Simulation summary

ordered Zr0.5Ti0.5O2 (100) (I-4m2, No. 119), thickness t = 7.7 Å by DFT-HSE06 → calculated smallest direct gap 4.937 eV; vs measured: bulk Zr0.5Ti0.5O2 (alloy, Pbcn): band gap = 3.65 eV (diffuse reflectance at room temperature)
zincblende tantalum(IV) carbide (110), thickness t = 10.2 Å by rev-vdW-DF2 → work function 4.33 eV; vs measured: TaC (Fm-3m): work function = 4.38 eV